Calculated properties

At the PET-MAD-S 1.6 (machine-learned potential) level, 10H-zinc sulfide shows a ΔHf of -1.0 eV/atom. When ZnS (sphalerite, F-43m) is measured, the formation enthalpy is -206 kJ/mol (298 K). According to PBE, nickel oxide (F-43m) (in the unit cell of ZnO) has a calculated bandgap energy of 0.0 eV. Measurements on unstrained NiO (rocksalt, Fm-3m) find a band gap of 3.8 eV (reflectance). According to PBE, In₂NiSn (P3m1) (under 4 GPa) has an atomic volume of 21 Å³ per atom. At the PBE level, Ga₅AlN₅P (P3m1) ((0001)-plane biaxial strain: +4.5%) shows a relative change in the (0001) interplanar spacing of -2.143 %. According to r²SCAN, Cu₆SeS₅ (Cm) has a shortest center-to-vertex distance in the Se coordination polyhedron of 2.245 Å and a distance from selenium to the furthest atom in its first coordination sphere of 2.371 Å. According to LDA, Ge₂VBiS₅ (P3m1) has a magnetization M of 0.2 Bohr magnetons per atom. At the PBE level, Ti₄MoCN₄ (Imm2) (under uniaxial strain of +0.75% in the [010] direction) shows a D(E) averaged from about 0.2 eV below to about 0.2 eV above EF of 0.469 states/eV per atom, an E(ε) − E(0) of 1.017 meV atom⁻¹ and a longitudinal stress in uniaxial tension (+) or compression (−) of 4.070 GPa. According to PBEsol, ScCoO3 (P4mm) (at 3 GPa) has an atomic volume of 11 Å³ per atom. According to PBEsol, Cs2PtBr6 (Fm-3m) (on the lattice of Cs2PtCl6) (remark: doubtful) has an εs of 7. At the PBE level, ordered Sn₀.₅Si₀.₅O₂ (P2) ((001)-plane biaxial strain: +2%) shows an E(ε) − E(0) of 2.154 meV atom⁻¹ and an avg. in-plane stress (+ = tension) of 1.082 GPa. At the PBE level, PbSnSe₂ (R-3m) (under uniaxial strain of +1.2% in the [11-20] direction) shows an E(ε) − E(0) of 0.663 meV atom⁻¹ and a longitudinal stress in uniaxial tension (+) or compression (−) of 0.668 GPa. At the PET-OMat-S (machine-learned potential) level, ZrGeSi (C2/c) (under uniaxial strain of -3.6% in the [001] direction) shows an atomic volume of 17 Å³ per atom. According to PBEsol, FeCo₃PtNi₃ (P-4m2) (under uniaxial strain of +0.8% in the [001] direction) has a D(E) averaged from about 0.2 eV below to about 0.2 eV above EF of 1.036 states/eV per atom, an electron spin polarization in an energy window around EF of -62.72 %, a largest local magnetic moment (spin contribution) of 2.672 Bohr magnetons, an E(ε) − E(0) of 0.437 meV atom⁻¹ and a longitudinal stress in uniaxial tension (+) or compression (−) of 1.429 GPa. According to r²SCAN, cubic perovskite magnesium titanate (under 8 GPa) has an atomic volume of 11 Å³ per atom. Experimentally, MgTiO3 (R-3) at ambient pressure has a volume of 10.25 Å³/atom (diffraction). According to PET-OMat-S (machine-learned potential), NiPdRh₄S₈ (F-43m) ((001)-plane biaxial strain: -2.4%) has an atomic volume of 17 Å³ per atom. According to WC, Ba2CaIrO6 (Fm-3m) (remark: not the ground state) has a magnetization M of 0.3 Bohr magnetons per atom.